DFT results

ZnO (zinc monoxide), [11$\bar{2}$0] axis strained uniaxially by +0.75% by PBE+D3 => volume 12.3 Å³ per atom; vs measured: unstrained ZnO (P63mc): volume = 11.90 Å³/atom (293 K, diffraction)
Al$_2$GaInSb$_4$ (Pmm2, #25) by r2SCAN+D4 => electron effective mass 0.14 electron masses